Calculated properties

Within PBE, a 2D form of SnHgSeTe (+1.5% biaxial strain in its plane) (remark: doubtful) is found to have an electron affinity of 4.6 eV.
Within GFN1-xTB (tight binding), Si3C2 (Cm) is found to have a calculated band gap of 0.0 eV.
Within HSE06@PBE, a sheet of Sn2SSe is found to have a calculated smallest direct gap of 1.672 eV.
Ag2CuSn (P-6m2) was studied in PBEsol, where its energy of formation equals 0.2 eV/atom.
Within PBE, Ba2TiSnO6 (P4/mmm) is found to have a calculated band gap of 1.9 eV.
Within PBEsol, ordered W0.5Mo0.5Si2 (C2/m) (-1% biaxial strain in the (001) plane) is found to have a density of states within about 0.2 eV of the Fermi level of 0.085 states/eV per atom, an energy relative to the unstrained cell of 4.770 meV/atom and a mean in-plane stress, positive in tension of -5.546 GPa.
t-selenium (+1% biaxial strain in the (0001) plane, other dimensions held) was studied in LDA, where its calculated band gap equals 0.4 eV. Experimentally, unstrained Se (hexagonal selenium, P3121) has a band gap of 1.8 eV (quoted experimental value).
Within PET-OMAD-S (machine-learned potential), Pb6SnS7 (R-3) (-2% uniaxial strain along [11-20]) is found to have a volume of 25 Å³/atom.
BaPbZr2O6 (Cm) was studied in MACE-MPA-0+D3(BJ) (machine-learned potential) (remark: doubtful), where its energy of formation equals -3.0 eV/atom.
Within B3LYP, ordered Cd0.2Mg0.8O (I-4m2) (+1.6% biaxial strain in the (001) plane, other dimensions held) is found to have a calculated band gap of 3.7 eV.
Ti2NbVSi8 (C222) was studied in PBEsol, where its energy of formation equals -0.7 eV/atom.
Within WC, NaNbO3 (Pm-3m) (remark: doubtful: it includes the strain energy of another functional's geometry) is found to have an energy of formation of -2.5 eV/atom. Experiment gives NaNbO3 (Pbcm) a formation enthalpy of -1315.9 kJ/mol (298 K).
MoNb2CN2 (P-6m2) was studied in MACE-MPA-0 (machine-learned potential), where its elastic constant C44 equals 68.49 GPa, its Poisson's ratio (Hill average) equals 0.353, its longitudinal speed of sound in a polycrystal equals 7.539 km/s, its transverse speed of sound in a polycrystal equals 3.592 km/s and its elastic Debye temperature equals 543.1 K.
Within WC, LiNbO3-type TiFeO3 (on the lattice of ScFeO3) is found to have a net moment of 0.8 μB/atom.
Within r2SCAN, TaZrC2 (P4/mmm) is found to have a volume of 12 Å³/atom.
ordered In0.5Ga0.5Sb0.5As0.5 (P3m1) was studied in LDA, where its volume equals 28 Å³/atom.
Within r²SCAN+D3(BJ), ordered ZrSe1.5Te0.5 (Cm) (+1% biaxial strain in the (100) plane) is found to have a lattice constant a of 14.36 Å, a lattice constant b of 3.872 Å, a lattice constant c of 6.709 Å, a density of 5.504 g/cm³, a mean distance to the nearest neighbour of 2.726 Å and a shortest distance from Zr to its first shell of neighbours of 2.678 Å.
Within vdW-DF-cx, CsNbSe3 (Pm-3m) is found to have a lowest optical phonon at the zone centre (negative if imaginary) of 57.36 cm⁻¹.
Within r2SCAN, a sheet of WReO6 is found to have a density of states within about 0.2 eV of the Fermi level of 0.213 states/eV per atom.
Within HSE06@PBE, KLaSn2O6 (P4/mmm) (+2% uniaxial strain along [001]) is found to have a calculated smallest direct gap of 3.473 eV.
bismuth cobaltite (BiCoO3) (R3c) (+2% biaxial strain in the (0001) plane) was studied in PBEsol, where its energy relative to the unstrained cell equals 8.414 meV/atom and its mean in-plane stress, positive in tension equals 6.408 GPa.
Within LDA, SnGePb3 (R3m) is found to have a density of states within about 0.2 eV of the Fermi level of 0.166 states/eV per atom.
Within PBEsol, IrCoSi2 (P2_1) (-0.5% biaxial strain in the (001) plane) is found to have a lattice constant a of 4.539 Å, a lattice constant b of 4.571 Å, a lattice constant c of 4.608 Å, a density of 10.67 g/cm³, a mean distance to the nearest neighbour of 2.355 Å and a shortest distance from Co to its first shell of neighbours of 2.331 Å.
Within r2SCAN, cubic perovskite calcium hafnate (at 12 GPa) is found to have a mean electron mass of 0.49 m_e.